Calculated properties

## ThOI2 (C2/m)
r2SCAN+rVV10 results
volume per atom: 33.9 Å³/atom

## monoclinic MgMoO3 (C2/m)
HSE06 with spin-orbit coupling results
calculated band gap E_g: 0.46 eV

## rhombohedral K5ZnP2 (R-3m)
DFT (r2SCAN) results
magnetic moment per atom: 0.00 μ_B/atom

## tetragonal BaThSc2Si2 (P4/nmm)
DFT (r2SCAN) results
volume per atom: 26.9 Å³/atom

## tetragonal TbIrSi3 (I4mm)
DFT (r2SCAN) results
volume per atom: 17.1 Å³/atom

## tetragonal Li2BeO2 (I-42d)
DFT (r2SCAN) results
volume per atom: 7.3 Å³/atom

## double perovskite Ba2MgMoO6
r2SCAN+rVV10 results
magnetic moment per atom: 0.00 μ_B/atom

## BaPb2O5 (C2/c)
r2SCAN+rVV10 results
volume per atom: 16.7 Å³/atom

## kyanite (Al2SiO5), Vac_Si^×
DFT (r2SCAN) results
total magnetic moment change ΔM upon vacancy formation: 0.00 μB

## hexagonal KMgCl3 (P63/mmc)
r2SCAN+rVV10 results
E_form: -2.26 eV/atom

## Ce2H(NH2)N2 (Pm)
r2SCAN+rVV10 results
volume per atom: 11.9 Å³/atom

## Si: silicon with 1 Cu, 1 Si and 2 H added, in charge state +1, structure 6ae9c5
DFT (r2SCAN) results
energy relative to the starting structure: -0.98 eV

## tetragonal BiTh2N2 (I4/mmm), (001) face
DFT (PBE) results
surface energy per unit area: 1.03 J/m^2

## triclinic YPS4 (P-1)
r2SCAN+rVV10 results
volume per atom: 23.6 Å³/atom
lab value: YPS4 (I41/acd): volume = 22.47 Å³/atom (diffraction)

## cubic Nb3Rh (Pm-3n)
DFT (PBE) results
volume per atom: 17.2 Å³/atom
lab value: volume = 16.73 Å³/atom (diffraction)

## KAs4O6I (P6/mmm), (0001) surface
band alignment in G0W0 (on r2SCAN's bands) results
IP (G0W0, most stable surface): 7.33 eV
E_vac − E_CBM (G_0W_0): 2.81 eV